{"formula": "PtSeTe", "case": "2D sheet, in-plane strain: +0.5%, biaxial", "xc": "PBE+D3(BJ)", "density of states within about 0.2 eV of the Fermi energy [states/eV per atom]": 0.307, "strain energy [meV atom⁻¹]": 0.565, "mean in-plane stress (σxx + σyy)/2 (negative in compression) [N/m]": 1.251}
{"formula": "fluorite-type Al2Cu", "case": "(111)-plane biaxial strain: +1%", "xc": "PET-MAD-S 1.6 (machine-learned potential)", "strain energy [meV atom⁻¹]": 2.199, "average in-plane normal stress (+ tensile, − compressive) [GPa]": 2.196}
{"formula": "dibarium nitride", "sg": "R-3m, No. 166", "case": "under 2 GPa pressure", "xc": "rSCAN", "atomic volume [Å³ per atom]": 33, "experiment": "Ba2N (R-3m) at ambient pressure: volume 35.03 Å³/atom (293 K, diffraction)"}
{"formula": "HfMnSi2", "sg": "Pmn21", "xc": "LDA", "density of states within about 0.2 eV of the Fermi energy [states/eV per atom]": 0.453, "spin polarisation of the electronic states near the Fermi level [%]": 43.15, "largest local magnetic moment (spin contribution) [μ_B]": 0.990}
{"formula": "cubic PTO", "sg": "Pm-3m, No. 221", "case": "starting symmetry: Pmmm", "xc": "r²SCAN", "remark": "doubtful: it includes the strain energy of another functional's geometry", "E_form [eV per atom]": -2.5, "experiment": "PbTiO3 (macedonite, P4mm): formation enthalpy -1198.7 kJ/mol (298.15 K)"}
{"formula": "Mg4PbSi", "sg": "R3m, No. 160", "xc": "PBEsol", "crystallographic density Dx [g cm⁻³]": 3.957, "mean nearest-neighbour (NN) spacing [angstrom]": 2.816, "lattice constant a [angstrom]": 4.648, "cell length c [angstrom]": 22.38, "Mg-site bond distance averaged over the first neighbor shell [angstrom]": 3.041}
{"formula": "indium monosulfide", "case": "2D sheet, ε = +4.5% along the shortest lattice translation, zero transverse strain", "xc": "PBEsol", "lowest zone-center optical phonon frequency (negative if imaginary) [cm⁻¹]": 40.42}
{"formula": "TlAlPAs", "sg": "P3m1, No. 156", "xc": "PBEsol", "remark": "without LO-TO splitting", "highest-frequency Γ mode without LO–TO splitting [cm⁻¹]": 371}